Simulation summary

compound & space group & system & functional & calculated lowest direct band-gap energy E_dir [eV] & observed \\
\hline
rhombohedral KNbO3 & R3m & -0.5% biaxial strain in the (10-10) plane & r2SCAN & 3.549 & - \\
Zn3V2O8 & P-1 & at 10 GPa & LDA & 2.048 & Zn3V2O8 (Cmce) at ambient pressure: band gap = 2.96 eV (powder, UV-vis absorption edge with integrating sphere) \\
scheelite strontium tungsten oxide & I4_1/a & uniaxial strain ∥ [110]: -1.5% & HSE06 & 6.052 & - \\
double perovskite La2MgGeO6 & - & - & GW (G0W0 from HSE06) & 6.956 & - \\